First-principles data

In the lab, BN (hexagonal (h-BN), P63/mmc) shows a smallest direct gap of 6.45 eV (film, doped, 300 K, photocurrent excitation spectroscopy). We ran vdW-DF2 on r-BN (space group R3m) and found that its calculated minimum vertical band gap is 4.712 eV.
When the (11-20) surface of CSi7 (space group P3m1) (9.1 Å film) is calculated with WC, the IP is 4.83 eV.
When Ge_B in GaAl₂BAs₄ (space group Pm) (site fraction 1/4) is calculated with PBE+D3(BJ), the calculated largest energy gap near the Fermi level is 0.340 eV and the calculated ε(lowest unoccupied) − ε(highest occupied) is 0.000 eV.
We ran SevenNet-0 (machine-learned potential) on the (100) surface of W2MoSi6 (space group Fmmm) (9.1 Å film) and found that its surface energy per unit area is 1.26 J m-2.
When neutral V_N (site 1 of 8) in ordered Sn₀.₅Ge₀.₅Si₂N₄ (space group Pm) (28-atom cell, chemical potentials of the pure elements) is calculated with DFT (PBE), the defect formation energy is 1.89 eV.
When a (100)-oriented film of CaCO (thickness of about 9 Å, with substitution of the outermost C by Si) is calculated with DFT-LDA, the density of states N(E) averaged over approximately E_F ± 0.2 eV is 0.552 states/eV per atom.
When the (11-20) surface of Al3PAs2 (space group P3m1) (5.9 Å film) is calculated with HSE03, the calculated E_gap is 0.74 eV.
When Al_Cu in fcc copper (site fraction 1/27) is calculated with PET-MAD-S 1.6 (machine-learned potential), the ΔE_sub is -0.66 eV.
We ran DFT (PBE) on a (111)-oriented film of TiH₂ (titanium hydride) (thickness of about 10 Å, with substitution of the outermost H by Br) and found that its geometric thickness (center to center of the outermost atoms) is 11.53 Å and its substituent–host nearest-neighbor distance in the film is 2.553 Å.
We ran RPBE on the (110) surface of NbP (niobium phosphide) (space group I4₁md) (t_film = 3.5 Å) (remark: doubtful: it includes the strain energy of another functional's geometry) and found that its surface energy per unit area is 1.95 J m-2.
When Ta_Hf in WHfSTe₃ (space group P3m1) (site fraction 1/4) is calculated with rev-vdW-DF2 (remark: doubtful), the unit cell dimension c is 13.67 Å.
When NbWS₄ (space group Pm) is calculated with optB88-vdW (remark: doubtful: it includes the strain energy of another functional's geometry), the formation energy from the elements is -1.08 eV/atom.
When the (010) surface of thenardite (sodium sulfate) (t_film = 7.3 Å) is calculated with DFT (PBEsol), the IP is 6.34 eV.
When Cs₂KTeH (space group P4/mmm) is calculated with DFT (PBEsol), the ρ is 3.983 g/cm3, the mean NN distance is 3.035 Å, the mean nearest-neighbour (NN) distance of potassium for a coordination number of 2 is 2.728 Å and the mean nearest-neighbour (NN) distance of cesium for a coordination number of 2 is 2.878 Å.
We ran rigid-ion Morse (force field) on the ordered Mg₀.₅Zn₀.₅O(010) surface (space group Pmc2₁) (t_film = 11.2 Å) and found that its surface energy per unit area is 1.22 J m-2.
We ran r2SCAN meta-GGA on a neutral Mg-on-Ti antisite in a sheet of MgTiO3 (30-atom cell) and found that its net spin magnetization integrated over the cell is 2 Bohr magnetons and its highest spin magnetic moment among all atomic sites is 0.304 Bohr magnetons.